DFT results

orthorhombic ScCoB4 (Pbam, no. 55) was studied in r²SCAN, where its formation energy equals -0.65 eV per atom.

Within HSE, tetragonal Ra4Zr3TiO12 (P4/mmm, no. 123) is found to have a formation energy of -3.26 eV per atom.

Within HSE06+D3, rhombohedral TiGeO3 (R-3, no. 148) is found to have a formation energy of -2.32 eV per atom.

Within r²SCAN, Ho2Mo2C3 (C2/m) is found to have a formation energy of -0.48 eV per atom.

Within r²SCAN, trigonal NdHfSbO6 (P312, no. 149) is found to have a formation energy of -2.92 eV per atom.

Within r²SCAN, monoclinic OsPt3Si4 (Pm, no. 6) is found to have a formation energy of -0.65 eV per atom.

orthorhombic Pd3Sn2As (Cmc21, no. 36) was studied in r²SCAN, where its formation energy equals -0.44 eV per atom.

Within r²SCAN, hexagonal GdTaB4 (P6/mmm, no. 191) is found to have a formation energy of -0.75 eV per atom.

Within r²SCAN, tetragonal NiCd (P4/mmm, no. 123) is found to have a formation energy of 0.08 eV per atom.

cubic V6CoNi (Pm-3, no. 200) was studied in r²SCAN, where its formation energy equals -0.17 eV per atom.

Mn3(BO3)2 (Pnnm) was studied in r²SCAN, where its formation energy equals -2.25 eV per atom.

trigonal ZnAl2 (P-3m1, no. 164) was studied in r2SCAN+D4, where its formation energy equals 0.03 eV per atom.

Within r²SCAN, MnP-type RuP is found to have a formation energy of -0.63 eV per atom.

Ag2MoO4 (Fd-3m) was studied in r2SCAN+rVV10, where its formation energy equals -1.32 eV per atom. In experiments on it, the formation enthalpy is -840.9 kJ/mol.

hexagonal YHf3N4 (P63/mmc, no. 194) was studied in r²SCAN, where its formation energy equals -1.91 eV per atom.

monoclinic Sn(SeO3)2 (P21/c, no. 14) was studied in r²SCAN, where its formation energy equals -1.14 eV per atom.

Within HSE, orthorhombic Lu2Mo3O12 (Pbcn, no. 60) is found to have a formation energy of -2.57 eV per atom.

triclinic Tm4B3C4 (P-1, no. 2) was studied in r²SCAN, where its formation energy equals -0.68 eV per atom.

cubic Rb2LiTbCl6 (Fm-3m, no. 225) was studied in r²SCAN, where its formation energy equals -2.42 eV per atom.

Within r²SCAN, orthorhombic MgZn2O3 (Imm2, no. 44) is found to have a formation energy of -2.04 eV per atom.

Within r2SCAN+D4, Y2SiCl2 (R-3m) is found to have a formation energy of -1.86 eV per atom.

Within GGA-PBEsol, hexagonal NbCrGe (P-62m, no. 189) is found to have a formation energy of -0.33 eV per atom.

Within r²SCAN, Zr2BC (Cmcm) is found to have a formation energy of -0.89 eV per atom.

monoclinic GeSi2O6 (C2/c, no. 15) was studied in HSE, where its formation energy equals -2.50 eV per atom.